Ta5Sb2As (space group I4/mcm)
functional: r²SCAN+rVV10
mean atomic volume: 17.9 Å³/atom

K2Na2BeP2 (space group R-3m)
functional: r2SCAN
mean atomic volume: 27.6 Å³/atom

tetragonal Cu₂Be₉SnTe₁₂ (space group P4̄2m)
functional: r2SCAN
mean atomic volume: 24.1 Å³/atom

hexagonal CsZnBi (space group P6₃/mmc)
functional: r²SCAN+rVV10
mean atomic volume: 38.2 Å³/atom

monoclinic LiNb₃O₈ (space group C2/c)
functional: HSE06
mean atomic volume: 11.4 Å³/atom
measured: LiNb3O8 (P21/c): volume 11.40 Å³/atom (diffraction)

orthorhombic Ba₂OSe (space group Pmmn)
functional: r²SCAN+rVV10
mean atomic volume: 29.2 Å³/atom

rhombohedral LiCo₃Ni₄Si₁₄ (space group R3)
functional: r2SCAN
mean atomic volume: 12.3 Å³/atom

rhombohedral Ti₂Te₂S (space group R3̄m)
functional: r²SCAN+rVV10
mean atomic volume: 22.1 Å³/atom

hexagonal ScAlO₃ (space group P6̄m2)
functional: r2SCAN
mean atomic volume: 10.4 Å³/atom
measured: ScAlO3 (Pnma): volume 9.30 Å³/atom (diffraction)

trigonal Sb(BO₃)(TeO₃) (space group P3)
functional: r²SCAN+rVV10
mean atomic volume: 12.4 Å³/atom

orthorhombic BeH₂ (space group Ibam)
functional: r2SCAN
mean atomic volume: 10.8 Å³/atom

orthorhombic HfVO₃ (space group Cmcm)
functional: r²SCAN+U
mean atomic volume: 11.3 Å³/atom

tetragonal V₂MoO₆ (space group P4₂/mnm)
functional: r2SCAN
mean atomic volume: 10.3 Å³/atom

monoclinic SrLa₂O₂(O₂)₂ (space group C2/m)
functional: r2SCAN
mean atomic volume: 14.7 Å³/atom

orthorhombic LuS₂ (space group Immm)
functional: r2SCAN
mean atomic volume: 21.3 Å³/atom

hexagonal WAl₂C₂ (space group P6̄m2)
functional: r2SCAN
mean atomic volume: 11.6 Å³/atom

DySb (space group Fm-3m)
functional: r2SCAN
mean atomic volume: 29.6 Å³/atom
measured: volume 29.12 Å³/atom (diffraction)

Sn5Sb2 (space group R-3m)
functional: rev-vdW-DF2
mean atomic volume: 28.2 Å³/atom

rhombohedral Ta₂FeCoSnSb (space group R3m)
functional: r²SCAN+rVV10
mean atomic volume: 17.1 Å³/atom

π-phase Cr₃Ni₂N
functional: r2SCAN
mean atomic volume: 10.8 Å³/atom

trigonal TlSrSb₃Si₂O₁₃ (space group P3̄1m)
functional: rev-vdW-DF2
mean atomic volume: 15.6 Å³/atom

trigonal Li₂Zr₇S₉ (space group P3m1)
functional: PBEsol
mean atomic volume: 17.1 Å³/atom

trigonal Sb₅Te₄ (space group P3̄m1)
functional: r²SCAN+D4
mean atomic volume: 31.6 Å³/atom

cubic ZnIn2S4 (space group Fd-3m)
functional: r²SCAN+rVV10
mean atomic volume: 21.3 Å³/atom
measured: volume 21.21 Å³/atom (diffraction)